compound  space group  system  method  remark  result  experiment
Mn5S4Se  R3m  on the lattice of Cd5S4Se  PBEsol  -  mean nearest-neighbour distance 2.529 Å; mean Mn-site bond distance (CN = 4) 2.550 Å  -
GeHfO3  Pm-3m  under 3 GPa pressure  PBE0@PBE  -  calculated energy gap 3.61 eV  -
BiSbSeTe2  P1  shear strain of +6.75% between the [100] and [001] directions  SevenNet-l3i5+D3(BJ) (machine-learned potential)  -  elastic strain energy 12.37 meV atom⁻¹; τ 1.869 GPa  -
W4Se7Te  P3m1  -  PBE+D3(BJ)  -  reciprocal of the direction-averaged inverse hole effective mass 1.180 m_0  -
MgZnSi2N4  Pc  at 10 GPa  LDA  -  effective mass of electrons 0.38 m_0  -
NbHf3O8  P-4m2  (001) in-plane biaxial strain of +2%  PBE  doubtful  elastic strain energy 15.25 meV atom⁻¹  -
TaNbCN  R3m  +6.75% shear strain between [1-100] and [0001]  PBE  -  calculated energy gap 0.00 eV  -
KLiMoO4  Cm  -  MACE-MPA-0 (machine-learned potential)  -  wavenumber of the lowest-lying optical phonon at the Brillouin zone centre (negative if imaginary) -84.26 cm⁻¹  -
Y2Te2S  -  2D sheet, keeping the Bi2Te2S lattice  PBE+rVV10L  -  ionization potential 5.88 eV  -
LiNO2  Imm2  -  PBEsol  without LO-TO splitting  highest-frequency Γ mode without LO–TO splitting 1359 cm⁻¹  -
NiPd2MoGe2  P-4m2  -  PBE  -  density 9.369 g/cm^3; mean nearest-neighbour distance 2.510 Å; unit-cell parameter a 3.650 Å; c 6.820 Å; mean Mo-site bond distance (CN = 8) 2.569 Å  -
Ge2VSbSe5  P3m1  -  rVV10  -  total magnetic moment per atom 0.22 μ_B/atom  -
TiAlGeN  P-6m2  (0001) in-plane biaxial strain of -3%  rev-vdW-DF2  -  elastic strain energy 20.46 meV atom⁻¹; mean in-plane stress σ_∥ (positive = tensile) -6.870 GPa  -
GaIn2Sb3  Imm2  -  optB88-vdW  -  Debye temperature derived from elastic moduli 198.9 K  -
SnGeO4  -  sheet, +0.8% uniaxial strain along a shortest lattice vector  PET-MAD-S 1.6 (machine-learned potential)  without LO-TO splitting  highest-frequency Γ mode without LO–TO splitting 630 cm⁻¹  -
Ga2Al2P3As  Pm  -  HSE06@PBE  -  calculated energy gap 1.94 eV  -
BSb  -  sheet, +1.2% biaxial strain in its plane  PBE  -  CBM depth below vacuum 4.21 eV  -
FeSi-type RuSi  -  (001) in-plane biaxial strain of +1.5%  r²SCAN  -  calculated energy gap 0.19 eV  unstrained RuSi (P213): band gap 0.31 eV (activated resistivity)
Hf2BiKO6  Amm2  -  PBEsol  -  unit-cell parameter a 8.223 Å; b-axis length 5.749 Å; c 5.889 Å; density 8.363 g/cm^3; mean nearest-neighbour distance 2.128 Å  -
MoMnN2  P-6m2  -  PBEsol  -  mean atomic volume 9.0 Å³/atom  -
Ge2ZrTiO6  P4mm  -  revTPSS  -  calculated energy gap 1.36 eV  -
TiPt4Al  F-43m  -  LDA  doubtful: it includes the strain energy of another functional's geometry  formation energy from the elements -0.35 eV/atom  -
B3 CaTe  -  -  PBEsol  -  energy difference ΔE vs. the rock salt (B1) structure 315.6 meV atom⁻¹  -
Pb2SnNb3O9  P4/mmm  -  MACE-MPA-0 (machine-learned potential)  -  bulk modulus B_0 185 GPa  -
CuCo  P63/mmc  -  PBEsol  -  mean atomic volume 10.9 Å³/atom  -
Ta  Fm-3m  -  revTPSS  doubtful: the cell is unstable against strain in DFT  c11 117.2 GPa; c12 246.9 GPa; c44 68.18 GPa  -
rock-salt SrS  Fm-3m  -  mBJ  -  calculated E_g (direct) 4.076 eV  smallest direct gap 4.83 eV (NaCl type, single crystal, 2 K, direct gap at X point)
Sr2InTaO6  I4/m  -  r²SCAN  -  ΔE relative to C2/m 3.15 meV atom⁻¹  -
NbTaN2  Imm2  -  TPSS  -  density of states within about 0.4 eV of the Fermi energy 0.082 states/eV per atom  -
MnHgSSe  Cm  -  PET-OMat-S (machine-learned potential)  doubtful  bulk modulus B_0 48 GPa  -
VNbN  P3m1  -  r2SCAN+D3(BJ)-ATM+SOC  -  density of states within about 0.2 eV of the Fermi energy 0.470 states/eV per atom; Fermi-surface average of v_F 4.703 10⁵ m/s  -
CoFe  Cmmm  -  PET-OMat-S (machine-learned potential)  -  mean atomic volume 11.4 Å³/atom  CoFe (Pm-3m): volume 11.66 Å³/atom (diffraction)